Simulation summary

Compound & Space group & System & measured & Theory & Remark & Result \\
\hline
ordered LiSn$_{0.5}$Ge$_{0.5}$S$_{2}$ & Cm & neutral interstitial tin, relative to the pure elements, supercell of 32 atoms & - & DFT-HSE06 & - & formation energy 2.48 eV \\
ordered K$_{0.5}$Na$_{0.5}$PbBr$_{3}$ & R3 & neutral bromine-on-lead antisite (site 2 of 2), relative to the pure elements, supercell of 30 atoms & - & DFT-r2SCAN & - & formation energy 4.13 eV \\
sodium lithium tungsten oxide (Na$_{2}$Li$_{4}$W$_{3}$O$_{12}$) & P$\bar{1}$ & - & - & AM05 & doubtful & effective mass of electrons 7.92 mₑ \\
PbCd$_{3}$Se$_{2}$S$_{2}$ & Cm & - & - & DFT-r2SCAN & - & reciprocal of the direction-averaged inverse hole effective mass 0.917 mₑ; VRH shear modulus G 11.16 GPa; E$_{VRH}$ 30.38 GPa; excess enthalpy over a mechanical mixture of Cm PbCd$_{3}$S$_{4}$ and Cm PbCd$_{3}$Se$_{4}$ -9.785 meV/atom; Poisson's ratio (Voigt–Reuss–Hill average) 0.362; isotropic aggregate V$_{P}$ 3.011 km/s \\
Mo-Cr compound Mo$_{4}$Cr$_{5}$ & I4/mmm & (110) surface, 18.9 Å thick layer & - & DFT-r2SCAN & - & average distance from each atom to its closest neighbor 2.504 Å; slab thickness between the outermost nuclei 16.75 Å; shortest interatomic distance 2.355 Å \\
Ag-In compound Ag$_{13}$In$_{2}$ & P$\bar{1}$ & (100) surface, 9.9 Å thick layer & - & DFT-r2SCAN & - & E$_{vac}$ − E$_{F}$ 4.19 eV \\
Ni-Cu-Al compound NiCu$_{4}$Al$_{2}$ & Cm & (010) surface, 5.4 Å thick layer & - & EAM (force field) & - & γ$_{surf}$ 1.47 J/m² \\
aluminum tin oxide (Al$_{2}$Sn$_{4}$O$_{11}$) & P$\bar{1}$ & - & - & SevenNet-l3i5+D3(BJ) (machine-learned potential) & - & mean atomic volume 12.7 A^3/atom \\
YTi2Rh2 & I4/mmm & neutral Y vacancy, 25-atom cell & - & DFT-HSE06 & - & density of states within about 0.4 eV of the Fermi energy 0.675 states/eV per atom \\
ordered Hf$_{0.5}$Ti$_{0.5}$PtSe$_{4}$ & C2 & - & - & TASK & - & effective mass of electrons 0.48 mₑ \\
manganese bismuth sulfide (MnBi$_{2}$S$_{4}$) & P$\bar{1}$ & substitutional iron on the manganese site (site 2 of 2), 1 in every 4 substituted & - & DFT-PBEsol & not the ground state; doubtful: it relaxed to a cell whose proportions differ from the given one's by over 8% & ΔE$_{sub}$ 0.97 eV \\
Y$_{4}$GeBiSe$_{2}$ & P2/m & substitutional phosphorus on the bismuth site, 1 in every 4 substituted & - & HISS & - & density of states within about 0.4 eV of the Fermi energy 0.219 states/eV per atom \\
lithium scandium iridium antimonide (LiScIrSb) & F$\bar{4}$3m & - & - & DFT-r2SCAN & - & a 6.417 Å; crystallographic density D$_{x}$ 9.197 g/cm^3; average distance from each atom to its closest neighbor 2.779 Å; shortest interatomic distance 2.779 Å \\
Sr-Mg-Au-Ga compound Sr$_{3}$Mg$_{2}$Au$_{4}$Ga$_{2}$ & P$\bar{3}$m1 & neutral gallium-on-magnesium antisite, relative to the pure elements, supercell of 33 atoms & - & r2SCAN+D3(BJ)+SOC & doubtful: it includes the strain energy of another functional's geometry & formation energy 0.19 eV \\
Au$_{2}$GeBi$_{2}$ & P$\bar{1}$ & - & - & vdW-DF3-opt1 & doubtful: it includes the strain energy of another functional's geometry & E$_{form}$ 0.03 eV atom⁻¹ \\
PtPd9Zn2 & P4/mmm & Ag substituting for Pd (site 1 of 4), 1 in 36 & - & DFT-HSE06 & doubtful: it includes the strain energy of another functional's geometry & ΔE$_{sub}$ 0.04 eV \\
Au$_{2}$SiO$_{3}$ & Cc & - & - & TM & doubtful: it includes the strain energy of another functional's geometry & E$_{form}$ -1.14 eV atom⁻¹ \\
Ba-Cd-Bi compound Ba$_{2}$CdBi$_{2}$ & Cmc2$_{1}$ & (100) surface, 7.5 Å thick layer & - & HSEsol & - & theoretical band-gap energy 0.63 eV \\
La9ScSn2 & P4/mmm & - & - & mBEEF & - & density of states within about 0.4 eV of the Fermi energy 1.308 states/eV per atom \\
platinum germanide (Pt$_{3}$Ge$_{2}$) & Cmcm & substitutional rhenium on the platinum site (10-fold site), 1 in every 18 substituted & - & DFT-r2SCAN & - & density of states within about 0.4 eV of the Fermi energy 0.408 states/eV per atom \\
Hf-Zr-Ag compound HfZrAg & I4mm & (100) surface, 6.4 Å thick layer & - & DFT-PBEsol & - & density of states within about 0.2 eV of the Fermi energy 1.264 states/eV per atom \\
Sr-Ni compound Sr$_{2}$Ni$_{3}$ & - & (100) thin film, around 8 angstroms thick, outermost strontium swapped out for barium & - & DFT-PBEsol & - & average distance from each atom to its closest neighbor 2.571 Å; thickness t measured between outermost atomic centres 7.430 Å; minimum distance d$_{min}$ from a substitution site to any atom in the rest of the slab 3.001 Å \\
zirconium tin silicide (Zr$_{5}$Sn$_{3}$Si) & P6$_{3}$/mcm & - & - & HISS & - & density of states within about 0.4 eV of the Fermi energy 0.436 states/eV per atom \\
NaTePO5 & P-1 & - & band gap 3.83 eV (powder, 298 K, UV-vis-NIR diffuse reflectance) & r2SCAN-L & - & theoretical band-gap energy 3.97 eV \\
In$_{2}$GaP$_{2}$Sb (100) surface & I$\bar{4}$m2 & 10.5 Å thick layer & - & r2SCAN+rVV10 & - & electron affinity (EA) 4.13 eV \\
Ni6TiSi2Ge2 & Amm2 & - & - & MACE-MPA-0 (machine-learned potential) & - & mean atomic volume 12.5 A^3/atom \\
ordered Cs$_{0.5}$Rb$_{1.5}$ZnSn & Pm & substitutional aluminum on the zinc site, 1 in every 8 substituted & - & DFT-r2SCAN & - & a 6.812 Å; unit-cell parameter b 6.722 Å; unit-cell edge length c 7.498 Å; average distance from the dopant site to its 2 nearest neighbors 2.640 Å; relative change in mean atomic volume -0.096 % \\
Ti-Al compound TiAl$_{5}$ & C2/m & (010) surface, 17.1 Å thick layer & - & v2-sregTM & - & E$_{vac}$ − E$_{F}$ 4.01 eV \\
Ti$_{5}$Si$_{3}$O & P6$_{3}$/mcm & neutral interstitial nitrogen atom, periodic cell with 36 atoms & - & HISS & - & density of states within about 0.4 eV of the Fermi energy 0.320 states/eV per atom \\
strontium nickel germanide (SrNiGe$_{2}$) & R$\bar{3}$m & - & - & DFT-HSE06 & doubtful: it includes the strain energy of another functional's geometry & E$_{form}$ -0.53 eV atom⁻¹ \\
Mo-Ni-Au compound MoNiAu$_{2}$ & P4mm & (110) surface, 3.9 Å thick layer & - & HSE12 & - & theoretical band-gap energy 0.00 eV \\
Ir-Ag-Pt-Cu compound Ir$_{8}$AgPtCu$_{2}$ & Imm2 & - & - & DFT-PBEsol & - & bulk modulus K 305 GPa \\